DFT results

At the optB88-vdW level, MoSnSSe$_3$ in P3m1, trigonal (P = 1.5 GPa) shows a density of states within about 0.2 eV of the Fermi level of 0.326 states/eV per atom.
At the r2SCAN+D3(BJ) level, In$_3$GaTeSeS$_2$ in Pm, monoclinic (remark: doubtful: it includes the strain energy of another functional's geometry) shows an energy of mixing from In3GaTeS3 and In3GaTeSe3 in the Pm structure of -3.856 meV/atom.
According to DFT-LDA, HgZnSn$_2$Sb$_4$ in I$\bar{4}$, tetragonal ([110]–[001] shear strain: +1.5%) has a theoretical band gap of 0.0 eV.
At the GGA-PBEsol level, LuCuOS in R$\bar{3}$m, rhombohedral shows a volume of 14 Å³ per atom.
According to r2SCAN+SOC, La$_2$Ag$_2$SiGa in P3m1, trigonal has a density of states within about 0.2 eV of the Fermi level of 0.754 states/eV per atom.
At the PET-OMAD-S (machine-learned potential) level, CdAgRhH$_6$ in F$\bar{4}$3m, cubic shows a longitudinal speed of sound in a polycrystal of 3.759 km/s, a transverse speed of sound in a polycrystal of 1.524 km/s and an elastic Debye temperature of 251.7 K.
According to r²SCAN, BaTiP$_2$O$_8$ in P$\bar{3}$m1, trigonal has a volume of 14 Å³ per atom.
According to GGA-PBEsol, MgZnO$_2$ in R$\bar{3}$m, rhombohedral (under uniaxial strain of +0.8% in the [0001] direction) has a volume of 10 Å³ per atom.
According to r²SCAN, A15 V$_3$Au in Pm$\bar{3}$n, cubic has a volume of 14 Å³ per atom. In the lab, V3Au (Pm-3m) shows a volume of 15.57 Å³/atom (diffraction).
According to PET-OMAD-S (machine-learned potential), LaPt$_3$B in P4mm, tetragonal has a bulk modulus of 170 GPa.
At the vdW-DF-cx level, NbRuCu in P6$_3$/mmc, hexagonal shows a theoretical band gap of 0.0 eV.
At the r²SCAN level, MnPt$_5$ in Cmmm, orthorhombic ((010) in-plane biaxial strain of +2%, no out-of-plane cell relaxation) shows a density of states within about 0.2 eV of the Fermi level of 0.811 states/eV per atom, a spin polarisation near the Fermi level of 20.14 %, a largest spin moment on one atom of 4.229 μB and a mean in-plane stress, positive in tension of 9.345 GPa.
At the PET-OMat-S (machine-learned potential) level, CaZrN2 in R-3m (-0.5% biaxial strain in the (0001) plane) shows a volume of 13 Å³ per atom.
At the HSE level, MgZn$_2$Te$_3$ in Cmc2$_1$, orthorhombic shows a formation energy of -0.7 eV per atom.
At the GGA-PBEsol level, Pb$_5$S$_3$Se$_2$ in C2/m, monoclinic shows a lowest optical phonon at the zone centre (negative if imaginary) of 40.13 cm⁻¹, a mean lattice thermal conductivity at 300 K of 1.506 W/(m K) and a mean lattice thermal conductivity at 300 K with a single isotope of each element of 1.508 W/(m K). Measurements on PbS0.6Se0.4 (alloy, Fm-3m) find a thermal conductivity of 1.13 W/(m K) (295 K, less the electrons' part, from thermal diffusivity).
At the HSE12s level, α-rhombohedral B shows a lowest optical phonon at the zone centre (negative if imaginary) of 510.8 cm⁻¹.
At the PET-OMat-S (machine-learned potential) level, GeSi4C4Sn in P3m1 shows a bulk modulus of 138 GPa.
According to MACE-MPA-0 (machine-learned potential), Ti$_4$CN$_3$ in P2/m, monoclinic has a formation energy of -1.5 eV per atom.
At the GGA-PBEsol level, RhNa₂CsCl₆ in R3̄ (at 6 GPa) shows a volume of 23 Å³ per atom.
According to r²SCAN, ScPt$_2$Ag in I4/mmm, tetragonal has a phonon-limited resistivity at 300 K of 8 μΩ cm.
At the rVV10 level, GeAs4STe6 in P-3m1 shows a volume of 28 Å³ per atom.
At the WC level, ZrTi$_2$Pd$_3$Zn$_6$ in Imm2, orthorhombic shows a density of states within about 0.4 eV of the Fermi level of 0.478 states/eV per atom and an energy of mixing from TiPdZn2 and ZrPdZn2 in the F-43m structure of 4.113 meV/atom.
According to vdW-DF2, Pb$_2$SnSSe$_2$ in P$\bar{3}$m1, trigonal has a volume of 32 Å³ per atom.
At the WC level, Al$_2$GeSi in Cm, monoclinic shows a volume of 17 Å³ per atom.
According to DD-RSH-CAM, Na$_2$AlGaS$_4$ in I$\bar{4}$, tetragonal has a theoretical band gap of 5.2 eV.
According to HSE, CdIn2GeAs4 in I-42m (on the lattice of CdIn2SiAs4) has a theoretical band gap of 0.6 eV.
According to r2SCAN+D3(BJ), Hf2PtS4Se2 in C2/m has a volume of 22 Å³ per atom.
According to HSE, V$_2$Ag$_5$Au$_3$ in Amm2, orthorhombic has a theoretical band gap of 0.0 eV.
At the r2SCAN+rVV10 level, Ga$_3$AsN$_2$ in Cmc2$_1$, orthorhombic shows an energy of mixing from GaN and GaAs in the P63mc structure of 175.8 meV/atom.
According to r²SCAN, RbBa$_2$TaO$_5$ in Immm, orthorhombic has a formation energy of -3.0 eV per atom.
At the r²SCAN level, Li$_3$ClI$_2$ in Imm2, orthorhombic (-0.75% (001) biaxial strain) shows an energy relative to the unstrained cell of 0.170 meV/atom and a mean in-plane stress, positive in tension of -0.130 GPa.
At the DFT-LDA level, KIF2 in P63/mmc shows a theoretical smallest direct gap of 1.536 eV.